Computed values

cubic SnK2Cl6, +2.25% (001) biaxial strain, out-of-plane dimension fixed; PET-MAD-S 1.6 (machine-learned potential) (remark: without LO-TO splitting); maximum zone-center phonon frequency (no LO-TO splitting) 308 cm-1; vs measured: unstrained SnK2Cl6 (Fm-3m): highest zone-centre phonon = 322 cm⁻¹ (powder, Raman spectroscopy)
NiO in No. 131, +2% uniaxial strain parallel to [100]; r²SCAN (remark: without LO-TO splitting); maximum zone-center phonon frequency (no LO-TO splitting) 706 cm-1; vs measured: unstrained NiO (R-3m): highest zone-centre phonon = 398.6 cm⁻¹ (295 K, infrared reflectivity)
GaP in No. 166, biaxial ε_∥ = -1.5%, (0001) plane; GGA-PBEsol (remark: without LO-TO splitting); maximum zone-center phonon frequency (no LO-TO splitting) 465 cm-1; vs measured: unstrained GaP (F-43m): highest zone-centre phonon = 366 cm⁻¹ (300 K, infrared reflectivity)
ordered CdSe0.5Te0.5 in No. 156, +2.25% (0001) biaxial strain, out-of-plane dimension fixed; bond-order (force field) (remark: without LO-TO splitting); maximum zone-center phonon frequency (no LO-TO splitting) 204 cm-1
YSc5N6 in No. 12; PET-MAD-S 1.6 (machine-learned potential) (remark: without LO-TO splitting); maximum zone-center phonon frequency (no LO-TO splitting) 652 cm-1
HfGeO4 in P-4m2; GGA-PBEsol (remark: without LO-TO splitting); maximum zone-center phonon frequency (no LO-TO splitting) 739 cm-1
ordered CsI0.5Br0.5 in No. 225, biaxial ε_∥ = +1.6%, (001) plane; GGA-PBEsol (remark: without LO-TO splitting); maximum zone-center phonon frequency (no LO-TO splitting) 68 cm-1
NaF2H in No. 166; GGA-PBE (remark: without LO-TO splitting); maximum zone-center phonon frequency (no LO-TO splitting) 1706 cm-1; vs measured: highest zone-centre phonon = 1500 cm⁻¹ (A2u, HF2 asymmetric stretch, broad band, vibrational and neutron spectroscopy)
InPt2YSb in No. 129; GGA-PBEsol (remark: without LO-TO splitting); maximum zone-center phonon frequency (no LO-TO splitting) 210 cm-1
HfSSe in No. 156, [0001]–[1-100] shear strain: +3%; PBE+D3(BJ) (remark: without LO-TO splitting); maximum zone-center phonon frequency (no LO-TO splitting) 304 cm-1
NbGaTe2 in No. 164; PET-OMAD-S (machine-learned potential) (remark: without LO-TO splitting); maximum zone-center phonon frequency (no LO-TO splitting) 226 cm-1
ZnHgAsBr in No. 160; MACE-MPA-0 (machine-learned potential) (remark: without LO-TO splitting); maximum zone-center phonon frequency (no LO-TO splitting) 218 cm-1
Mg3Sb2 in No. 164, biaxial ε_∥ = -3%, (10-10) plane; PW91 (remark: without LO-TO splitting); maximum zone-center phonon frequency (no LO-TO splitting) 262 cm-1
ordered Mg0.5Zn0.5Cl2 in No. 65; SevenNet-0 (machine-learned potential) (remark: without LO-TO splitting); maximum zone-center phonon frequency (no LO-TO splitting) 299 cm-1
rock-salt ScP in No. 225; GGA-PBE (remark: without LO-TO splitting); maximum zone-center phonon frequency (no LO-TO splitting) 302 cm-1
Nb4Ta2C3 in No. 8; MACE-MPA-0 (machine-learned potential) (remark: without LO-TO splitting); maximum zone-center phonon frequency (no LO-TO splitting) 593 cm-1